{"compound": "AuGa3", "space_group": "Amm2", "system": "[010]–[100] shear strain: +4.5%", "method": "PBEsol", "density of states within about 0.2 eV of the Fermi level [states/eV per atom]": 0.365, "mean Fermi velocity [10⁵ m/s]": 10.26, "energy relative to the unstrained cell [meV/atom]": 2.431, "shear stress [GPa]": 1.004}
{"compound": "Hf2N2O", "space_group": "Cc", "method": "PBEsol", "remark": "doubtful: two programs disagree under PBEsol", "formation energy [eV per atom]": -2.32}
{"compound": "Nb3CrC2N2", "space_group": "Cm", "method": "PET-OMat-S (machine-learned potential)", "bulk modulus [GPa]": 293}
{"compound": "zinc-blende GaN", "space_group": "F-43m", "system": "+2.4% biaxial strain in the (001) plane, other dimensions held", "method": "PBEsol", "remark": "without LO-TO splitting", "highest zone-center phonon [cm⁻¹]": 498, "measured": "unstrained GaN (F-43m): highest zone-centre phonon = 552 cm⁻¹"}
{"compound": "CuIn2GeO6", "space_group": "P-6m2", "method": "PBE", "largest spin moment on one atom [μB]": 0.000}
{"compound": "Ta2H", "space_group": "C2/m", "method": "PBE", "mean distance from the Ta site to its first shell of neighbours [Å]": 1.932}
{"compound": "PbTaCSn", "space_group": "R3m", "method": "MS2", "density of states within about 0.2 eV of the Fermi level [states/eV per atom]": 0.494, "mean Fermi velocity [10⁵ m/s]": 6.421}
{"compound": "WMo2S6", "system": "sheet", "method": "PBEsol", "electron affinity [eV]": 4.14}
{"compound": "TaSn2S6", "space_group": "P-3m1", "method": "PBE+D3(BJ)", "formation energy [eV per atom]": -0.69}
{"compound": "LiNbF3", "space_group": "P63/mmc", "method": "PBE", "density of states within about 0.2 eV of the Fermi level [states/eV per atom]": 1.539, "shear modulus (Hill average) [GPa]": 5.85, "Young's modulus (Hill average) [GPa]": 16.82, "elastic constant C11 [GPa]": 51.74, "elastic constant C12 [GPa]": 36.57, "elastic constant C13 [GPa]": 34.71}
{"compound": "tantalum phosphide", "space_group": "P-62m", "method": "PET-OMat-S (machine-learned potential)", "volume [Å³ per atom]": 18.0}
{"compound": "InB2Sb3", "space_group": "Imm2", "method": "r2SCAN", "volume [Å³ per atom]": 22.9}
{"compound": "Si4GeC3", "space_group": "P-43m", "system": "+1% biaxial strain in the (001) plane", "method": "PBEsol", "theoretical band gap [eV]": 0.00}
{"compound": "GaBAs2", "space_group": "P3m1", "method": "PBE+D3", "remark": "doubtful", "density of states within about 0.2 eV of the Fermi level [states/eV per atom]": 0.039}
{"compound": "IrCu", "space_group": "R-3m", "method": "PET-OMat-S (machine-learned potential)", "bulk modulus [GPa]": 227}
{"compound": "AgCuIn", "space_group": "I4mm", "method": "r2SCAN", "lattice constant a [Å]": 3.279, "lattice constant c [Å]": 9.406, "density [g/cm³]": 9.401, "mean distance to the nearest neighbour [Å]": 2.731, "shortest distance from In to its first shell of neighbours [Å]": 2.773, "longest distance from In to its first shell of neighbours [Å]": 3.279}
{"compound": "BSb", "space_group": "P63mc", "method": "AM05", "shear modulus (Hill average) [GPa]": 86.68, "Young's modulus (Hill average) [GPa]": 201.0, "elastic constant C11 [GPa]": 226.1, "elastic constant C12 [GPa]": 44.21, "elastic constant C13 [GPa]": 22.25}
{"compound": "Ba2Ti2N3F3", "space_group": "Cm", "method": "PBE", "shortest distance from F to its first shell of neighbours [Å]": 2.071, "longest distance from F to its first shell of neighbours [Å]": 2.148}
{"compound": "hafnium oxysulfide", "space_group": "P213", "method": "PBE", "shear modulus (Hill average) [GPa]": 57.76, "Young's modulus (Hill average) [GPa]": 152.0, "elastic constant C11 [GPa]": 214.6, "elastic constant C12 [GPa]": 99.37, "elastic constant C44 [GPa]": 57.86}
{"compound": "Mg4SeTe3", "space_group": "P4mm", "method": "MACE-MPA-0 (machine-learned potential)", "remark": "doubtful: it includes the strain energy of another functional's geometry", "formation energy [eV per atom]": -0.86}
{"compound": "lead hafnate", "space_group": "P4mm", "method": "vdW-DF-cx", "volume [Å³ per atom]": 14.2, "measured": "PbHfO3 (Pbam): volume = 14.12 Å³/atom (diffraction)"}
{"compound": "PbCa2F6", "space_group": "P-3m1", "method": "HSE03", "theoretical band gap [eV]": 5.87}
{"compound": "Fe3CoTe4", "space_group": "P-4m2", "system": "ε_biax = -3% in the (001) plane", "method": "rev-vdW-DF2", "density of states within about 0.2 eV of the Fermi level [states/eV per atom]": 0.986, "spin polarisation near the Fermi level [%]": -13.06, "largest spin moment on one atom [μB]": 1.993, "energy relative to the unstrained cell [meV/atom]": 14.32, "mean in-plane stress, positive in tension [GPa]": -3.064}
{"compound": "Ge2SeTe", "space_group": "R-3m", "method": "HSE06@PBE", "theoretical smallest direct gap [eV]": 0.452}
{"compound": "CdZnS2", "space_group": "P3m1", "system": "uniaxial [0001] strain of +2%, laterally clamped", "method": "PBEsol", "theoretical smallest direct gap [eV]": 1.201}
{"compound": "Ni2GeSi", "space_group": "Pmc21", "system": "-1.5% [010] uniaxial strain", "method": "PBEsol", "theoretical band gap [eV]": 0.00}
{"compound": "Al2PSb", "space_group": "R3m", "system": "ε_biax = -1.5% in the (10-10) plane", "method": "PBEsol", "lattice constant c [Å]": 19.94, "density [g/cm³]": 3.553, "mean distance to the nearest neighbour [Å]": 2.431, "shortest distance from Sb to its first shell of neighbours [Å]": 2.575, "longest distance from Sb to its first shell of neighbours [Å]": 2.630, "strain normal to the (10-10) plane [%]": 1.073}
{"compound": "MoN", "space_group": "P63/mmc", "system": "+1.6% biaxial strain in the (0001) plane", "method": "vdW-DF-cx", "density of states within about 0.2 eV of the Fermi level [states/eV per atom]": 0.410}
{"compound": "KSb2", "space_group": "Fd-3m", "method": "MACE-MPA-0 (machine-learned potential)", "volume [Å³ per atom]": 32.3}
{"compound": "cubic barium titanate", "space_group": "Pm-3m", "system": "ε_biax = -0.75% in the (001) plane", "method": "optB86b-vdW", "electron effective mass [electron masses]": 0.57, "measured": "unstrained BaTiO3 (phase not stated): electron mass = 10 m_e (smallest effective mass, slightly oxygen-deficient)"}
{"compound": "Bi2Ni4O9", "space_group": "P21", "method": "r2SCAN", "magnetic moment [μB per atom]": 0.00}
{"compound": "Ni3Fe", "space_group": "R-3m", "system": "+3% biaxial strain in the (0001) plane", "method": "PET-OMat-S (machine-learned potential)", "volume [Å³ per atom]": 11.5, "measured": "unstrained Ni3Fe (Pm-3m): volume = 11.14 Å³/atom (diffraction)"}